Calculated properties

At the the study of doping limits (r2SCAN+rVV10, against HSE06's band edges) level, rock-salt MgS (Fm-3m) shows a p-type doping limit above the valence-band top of -0.09 eV and a n-type doping limit below the conduction-band bottom of 0.08 eV. At the r2SCAN+rVV10 level, BaCuP(10-12) surface (P63/mmc) shows a work function of 2.7 eV. According to r2SCAN+rVV10, palladium tetrafluoride (PdF4) (Fdd2) has a formation energy of -1.4 eV/atom. At the a search for hops corrected in HSE06 (with a learned potential, which alone relaxed some or all structures) level, nickel metasilicate (NiSiO3) (R-3) (ion: Cu, by: interstitial, directions: 1) shows a migration barrier for interstitial Cu along the easiest path, by HSE06 of 1.93 eV. At the r2SCAN+U, scaled to measurement level, Sr2MgTeO6 (C2/m) shows an energy of Mn²⁺'s emission from r2SCAN+U of 2.06 eV. At the DFT-HSE06 level, cobalt thiogallate (CoGa2S4) (I-4) shows a computed least direct gap of 3.25 eV and a computed band gap with spin-orbit coupling of 3.09 eV. At the DFT-r2SCAN level, the (11-20) surface of RbNbTe2 (P63/mmc) shows a surface energy of 0.3 J/m2. At the DFT-r2SCAN level, LiRhSiO4 (Pnma) shows a magnetic moment of 0.0 μB/atom. At the DFT-HSE06 level, Zn11SnTe8Se4 (P1) shows a computed least direct gap of 2.15 eV. At the DFT-r2SCAN level, Sc5Ir3(0001) surface (P63/mcm) shows an adsorption energy of whole CH4 in r2SCAN of -0.25 eV. At the r2SCAN+rVV10 level, NaSr4B3N6 (Im-3m) shows a volume of 15 Å³/atom. In experiments on it, the volume is 15.48 Å³/atom (diffraction). At the r2SCAN+U level, FeAlO3 (C2/m) shows a largest atomic moment of 3.99 μB, a magnetisation of 0.00 T and a lead of parallel spins over the best other order of -17 meV per magnetic atom. Experimentally, FeAlO3 (orthorhombic, Pna21) has a saturation moment per atom of 0.08 μB (powder, approximate, spontaneous magnetization per Fe).